Calculated properties

crystal, symmetry, experiment, method, remark, maximum zone-center phonon frequency (no LO-TO splitting) [cm-1]
ZrS3, P21/m, "highest zone-centre phonon = 529 cm⁻¹ (298 K, Ag mode, Raman)", r²SCAN+D3, without LO-TO splitting, 541
tetragonal sodium thiophosphate, -, "highest zone-centre phonon = 570 cm⁻¹ (powder, 100 K, Raman)", vdW-DF2, without LO-TO splitting, 499
B2 thallium chloride, -, zone-centre TO phonon = 63 cm⁻¹ (infrared reflectivity oscillator fit), DFT-LDA, without LO-TO splitting, 64
scheelite-type lead molybdate, -, "highest zone-centre phonon = 866 cm⁻¹ (powder, Raman)", SCAN, without LO-TO splitting, 885
B1 potassium fluoride, -, highest zone-centre phonon = 185.8 cm⁻¹, optB86b-vdW, without LO-TO splitting, 192
KI (potassium iodide), Fm-3m, "KI (Fm-3m): highest zone-centre phonon = 101 cm⁻¹ (film, far-infrared transmission)", HSEsol, without LO-TO splitting, 99
1T-TiSe2, P-3m1, -, r²SCAN+rVV10, without LO-TO splitting, 302
cobalt triantimonide skutterudite, -, highest zone-centre phonon = 275 cm⁻¹ (infrared reflectivity), LAK, without LO-TO splitting, 254
BN (boron nitride), F-43m, highest zone-centre phonon = 1054 cm⁻¹, "PET-MAD, harmonic, on a structure that the potential relaxed and DFT didn't", without LO-TO splitting, 1021
InTe, Fm-3m, -, rev-vdW-DF2, without LO-TO splitting, 85
LiF, Fm-3m, highest zone-centre phonon = 305.2 cm⁻¹, PBE0, without LO-TO splitting, 290
rock salt rubidium bromide, Fm-3m, "RbBr (Fm-3m): highest zone-centre phonon = 88 cm⁻¹ (film, far-infrared transmission)", r2SCAN meta-GGA, without LO-TO splitting, 88
geikielite (magnesium titanate), -, "highest zone-centre phonon = 714 cm⁻¹ (powder, 293 K, Raman spectroscopy)", HSE06 hybrid DFT, without LO-TO splitting, 727
1T-VSe2, P-3m1, -, BEEF-vdW, without LO-TO splitting, 305
rhombohedral Bi2Te3, R-3m, "highest zone-centre phonon = 134 cm⁻¹ (tetradymite, Raman spectroscopy)", MS2, without LO-TO splitting, 142
2H-tungsten diselenide, -, highest zone-centre phonon = 310 cm⁻¹ (resonant Raman scattering), revTPSS, without LO-TO splitting, 309